First-principles data

When TaNb₂P₃ (Immm) is calculated with r2SCAN+rVV10, the density of states within about 0.2 eV of the Fermi energy is 0.638 states/eV per atom. When AlBNP (Pmm2) is calculated with DFT-PBEsol, the density of states within about 0.2 eV of the Fermi energy is 0.164 states/eV per atom and the average band velocity magnitude at EF is 8.558 10⁵ m/s. We ran PET-MAD-S 1.6 (machine-learned potential) on TaWAl₂N₄ (P3m1) (remark: without LO-TO splitting) and found that its highest-frequency Γ mode without LO–TO splitting is 844 cm⁻¹. We ran DFT-PBEsol on MgCu2-type YPt₂ and found that its volume is 18.2 Å3/atom. As measured, it has a volume of 18.12 Å³/atom (diffraction). We ran MACE-MPA-0 (machine-learned potential) on CaPt₅ (P6/mmm) and found that its volume is 18.6 Å3/atom. When Pt3PdGeSi3 (Pm) (+2% uniaxial strain along [100]) is calculated with SevenNet-l3i5 (machine-learned potential), the volume is 15.8 Å3/atom. When Sr₂HfMnO₆ (P4/mmm) is calculated with DFT-PBE (remark: not the ground state; doubtful), the density of states within about 0.2 eV of the Fermi energy is 0.134 states/eV per atom and the spin polarization P close to the Fermi level is 89.09 %. When CrVS₄ (P6̄m2) (+1.5% equibiaxial strain in (0001)) is calculated with DFT (LDA), the density of states within about 0.2 eV of the Fermi energy is 0.492 states/eV per atom and the maximum site-projected spin moment is 0.000 μ_B.